Compound, Space group, Case, observed, Functional, Remark, Result
SrLaAuSi3, Amm2, -, -, DFT-LDA, -, formation energy -0.71 eV/atom
ordered Zr0.5Ti0.5N, P-6m2, "ε_biax = +1.5% in the (0001) plane, all other strains zero", -, GGA-PBEsol, -, lowest optical phonon at the zone centre (negative if imaginary) 198.8 cm⁻¹
Al2PAs, Ima2, -, -, PET-OMAD-S (machine-learned potential), -, volume 21.6 Å³/atom
HfMnW, Imma, -, -, SevenNet-0 (machine-learned potential), -, shear modulus (Hill average) 37.66 GPa; Young's modulus (Hill average) 105.0 GPa
W3ReS4Se4, P3m1, at 4 GPa, -, PBE+D3(BJ), -, volume 17.3 Å³/atom
FeNiB2, P21/c, -, -, MACE-MPA-0 (machine-learned potential), -, volume 7.9 Å³/atom
InGa7Se4S4, Cm, +2% uniaxial strain along [010], -, HSE06@PBE, -, theoretical band gap 1.64 eV
ferroelectric LiTaO3, R3c, +2.4% biaxial strain in the (0001) plane, "unstrained LiTaO3 (R3c): a = 5.153, c = 13.767 Å (powder XRD); unstrained LiTaO3 (trigonal, R3c): density 7.45 g/cm³ (single crystal, 298 K)", GGA-PBEsol, -, lattice constant a 5.263 Å; lattice constant c 13.59 Å; density 7.212 g/cm³; mean distance to the nearest neighbour 1.962 Å; shortest distance from Li to its first shell of neighbours 2.120 Å; longest distance from Li to its first shell of neighbours 2.304 Å
Al2B2N3Sb, Amm2, at p = 2 GPa, -, GGA-PBEsol, -, density of states within about 0.2 eV of the Fermi level 0.165 states/eV per atom
ordered Hf0.25Ti0.75C, P-43m, -, -, PET-OMAD-S (machine-learned potential), -, lowest optical phonon at the zone centre (negative if imaginary) 149.2 cm⁻¹
GeSi5, I-4m2, -, -, SevenNet-0 (machine-learned potential), without LO-TO splitting, highest zone-center phonon frequency 399 cm-1
Ti2W2RuCu3, I4mm, -, -, MACE-MPA-0 (machine-learned potential), -, bulk modulus 193 GPa